DFT results

## SiGe7 (Pmm2)
GFN1-xTB (tight binding) results
volume: 24.0 Å³ per atom

## AlCd (R-3m, no. 166)
GGA-PBE results
formation energy: 0.12 eV per atom

## Hg4TeSSe2 (Pm)
GGA-PBEsol results
mean distance from the Hg site to its 4 nearest neighbours: 2.678 Å

## C6Si5Sn (P3m1, no. 156)
GGA-PBE results
hole mass (harmonic mean over directions): 0.623 m_e

## AlIn4P5 (Imm2, no. 44)
GGA-PBEsol results
electron effective mass: 0.07 electron masses

## B3PSb2 (P3m1, no. 156), +1% biaxial strain in the (0001) plane
HSE06+D3(BJ) results
theoretical smallest direct gap: 1.508 eV

## HfO6Sr2Zr (Amm2, no. 38)
mBJ results
theoretical band gap: 4.79 eV

## HfSiC2 (P3m1)
PW91 results
volume: 13.3 Å³ per atom

## sinoite (disilicon dinitride oxide), +2.4% biaxial strain in the (010) plane, other dimensions held
PET-OMAD-S (machine-learned potential) results
energy relative to the unstrained cell: 15.14 meV/atom
mean in-plane stress, positive in tension: 8.422 GPa

## GaAlAs2 (P3m1), at 20 GPa
HSE06@PBE results
theoretical band gap: 1.76 eV

## 2H-SiC (P63mc), -0.75% uniaxial strain along [11-20]
GGA-PBEsol results
remark: without LO-TO splitting
highest zone-center phonon: 828 cm⁻¹
measured: unstrained SiC (3-layer polytype, F-43m): highest zone-centre phonon = 795 cm⁻¹ (Raman)

## Li5Sb (R32, no. 155), +0.8% biaxial strain in the (0001) plane
GGA-PBE results
volume: 18.6 Å³ per atom

## NbRu2Ti (P4/mmm, no. 123)
GGA-PBE results
bulk modulus: 225 GPa

## MoSTe3W (P3m1, no. 156), -2.4% uniaxial strain along [1-100]
rVV10 results
remark: without LO-TO splitting
highest zone-center phonon: 380 cm⁻¹

## AlGa3N4 (P3m1, no. 156), +3% biaxial strain in the (0001) plane, other dimensions held
PET-MAD-S 1.6 (machine-learned potential) results
lowest optical phonon at the zone centre (negative if imaginary): 111.6 cm⁻¹

## ThIrGa (P-62m)
GGA-PBEsol results
volume: 20.0 Å³ per atom

## HfN3TiV (P3m1, no. 156), +1.6% biaxial strain in the (10-10) plane
r2SCAN meta-GGA results
density of states within about 0.2 eV of the Fermi level: 0.491 states/eV per atom
mean in-plane stress, positive in tension: 8.581 GPa

## NbSi2Ta (R-3m, no. 166), at 20 GPa
GGA-PBEsol results
density of states within about 0.2 eV of the Fermi level: 0.602 states/eV per atom

## titanium aluminum carbide 312 MAX phase, -1% biaxial strain in the (0001) plane
GGA-PBEsol results
strain normal to the (0001) plane: 0.481 %

## GeSi5 (P3m1, no. 156)
GGA-PBE results
hole mass (harmonic mean over directions): 0.192 m_e

## ILaS4Sc2 (P4/mmm, no. 123)
GGA-PBE results
volume: 31.0 Å³ per atom

## Cd4Se3Te (P3m1), +2.4% biaxial strain in the (0001) plane
HSE06 hybrid DFT results
theoretical smallest direct gap: 0.990 eV

## Al2MgO6Zr (P4/mmm, no. 123)
PBE0@PBE results
theoretical smallest direct gap: 5.402 eV

## rock-salt TiN (Fm-3m)
GGA-PBEsol results
remark: without LO-TO splitting
highest zone-center phonon: 536 cm⁻¹

## D022 tantalum trialuminide, at 16 GPa
SCAN results
volume: 14.1 Å³ per atom
measured: TaAl3 (I4/mmm) at ambient pressure: volume = 15.75 Å³/atom (293 K, diffraction)

## Al2N7Sc4Y (R3m, no. 160), at 8 GPa
GGA-PBE results
volume: 10.7 Å³ per atom

## niobium mononitride (P63mc, no. 186), at 9 GPa
GGA-PBEsol results
density of states within about 0.2 eV of the Fermi level: 0.286 states/eV per atom
mean Fermi velocity: 3.222 10⁵ m/s

## Mo2Se7TeW2 (P3m1, no. 156)
DFT-LDA results
electron effective mass: 0.61 electron masses

## CuFe (P-6m2, no. 187), -2% biaxial strain in the (10-10) plane
GGA-PBEsol results
volume: 11.0 Å³ per atom

## HfZrS4 (I-4m2)
GGA-PBE results
elastic constant C33: 41.96 GPa
elastic constant C44: 18.68 GPa
Poisson's ratio (Hill average): 0.262
longitudinal speed of sound in a polycrystal: 4.481 km/s
transverse speed of sound in a polycrystal: 2.545 km/s
elastic Debye temperature: 294.0 K

## TaNbO5 (Pm), +1.2% biaxial strain in the (010) plane
GGA-PBE results
energy relative to the unstrained cell: 5.475 meV/atom
mean in-plane stress, positive in tension: 5.197 GPa

## AlIn2Lu (P4/mmm, no. 123)
revTPSS results
remark: doubtful: the k-mesh, or the interpolation on it, may be too coarse
density of states within about 0.2 eV of the Fermi level: 0.461 states/eV per atom
mean Fermi velocity: 6.422 10⁵ m/s